First-principles data

1. Ti2PbO (Cmcm): r²SCAN formation enthalpy -1.29 eV per atom
2. zinc telluride (ZnTe): r²SCAN formation enthalpy -0.57 eV per atom [measured: formation enthalpy -28.1 kcal/mol (298 K)]
3. Ti2BN (#63): r²SCAN formation enthalpy -1.45 eV per atom
4. Fe3CuAl4 (P4/mmm): r²SCAN formation enthalpy -0.22 eV per atom
5. Nb15MoCo16Sn16 (#217): r²SCAN formation enthalpy -0.26 eV per atom
6. rocksalt scandium monoantimonide (#225): r²SCAN formation enthalpy -1.12 eV per atom [measured: formation enthalpy -224 kJ/mol (298 K, direct synthesis calorimetry)]
7. SnGeClF3 (Aem2): r2SCAN+rVV10 formation enthalpy -2.01 eV per atom
8. Ga2Cr5S8 (#12): r²SCAN formation enthalpy -0.86 eV per atom
9. LaNi4Ga (Cmmm): r²SCAN formation enthalpy -0.41 eV per atom
10. Ac4SbSi2O8Cl (P21/m): r2SCAN+rVV10 formation enthalpy -3.31 eV per atom
11. Cu2Ti5O12 (#14): r2SCAN+U+rVV10 formation enthalpy -2.73 eV per atom
12. Pb2AcBr2F5 (C2/m): r²SCAN formation enthalpy -2.90 eV per atom
13. LuMg7 (P-43m): r²SCAN formation enthalpy 0.01 eV per atom
14. Bi4Se3S3 (#26): r2SCAN+rVV10 formation enthalpy -0.44 eV per atom
15. Zn2TeO5 (#63): HSE06 formation enthalpy -1.24 eV per atom
16. potassium tetrasilicate (K2Si4O9) (#82): r²SCAN formation enthalpy -2.84 eV per atom [measured: K2Si4O9 (phase not stated): formation enthalpy -4315.8 kJ/mol (298 K)]
17. MgCd7Zn24Te31S (#160): HSEsol formation enthalpy -0.59 eV per atom
18. Ti6C5O (P4/mmm): r²SCAN formation enthalpy -1.30 eV per atom
19. MgZnInIrTeO8 (#4): HSE06 formation enthalpy -1.39 eV per atom
20. LiTiV2F15 (R3c), no spin: r2SCAN+U+rVV10 formation enthalpy -3.02 eV per atom
21. Ru4Cu (#164): r²SCAN formation enthalpy 0.06 eV per atom
22. Ta2InC (R-3m): r²SCAN formation enthalpy -0.49 eV per atom
23. Li3(CO3)(OH) (#2): HSE06+D3 formation enthalpy -1.88 eV per atom
24. molybdenum(III) fluoride (MoF3) (#221): r2SCAN+U+rVV10 formation enthalpy -2.74 eV per atom
25. Ti4Sn2C3 (P-3m1): r²SCAN formation enthalpy -0.73 eV per atom
26. Li2Ba2Mg2Al2GeSiN8 (P1): r²SCAN formation enthalpy -1.04 eV per atom
27. Mo3P4 (#194): r²SCAN formation enthalpy -0.63 eV per atom
28. BaHo2Te4 (Pnma): r2SCAN+rVV10 formation enthalpy -1.83 eV per atom
29. KRhP2O7 (#14): r2SCAN+rVV10 formation enthalpy -2.12 eV per atom
30. PbLu4Se3 (#221): r2SCAN+rVV10 formation enthalpy -1.51 eV per atom
31. KNaCaO2 (#164): r2SCAN+rVV10 formation enthalpy -1.97 eV per atom
32. Ca3Co2PdN2 (P-4m2): r²SCAN formation enthalpy -0.68 eV per atom